Simulation summary

DFT (PBEsol) run on PtCu3 (No. 221) finished: volume = 12.3 Å³/atom
AM05 run on rock-salt HfC (Fm-3m) finished: density of states within about 0.2 eV of the Fermi level = 0.146 states/eV per atom, Drude plasma energy (mean over directions) = 3.570 eV, resistivity times mean free path, ρλ (mean over directions) = 26.66 10⁻¹⁶ Ω m²
DFT (PBEsol) run on NaCdHBr2 (No. 47) (remark: without LO-TO splitting) finished: highest zone-center phonon = 1583 cm-1
SevenNet-0 (machine-learned potential) run on LaTa3O9 (No. 12), -0.8% uniaxial strain along [001] finished: volume = 14.4 Å³/atom [measured: unstrained LaTa3O9 (Pnma): volume 12.11 Å³/atom (diffraction)]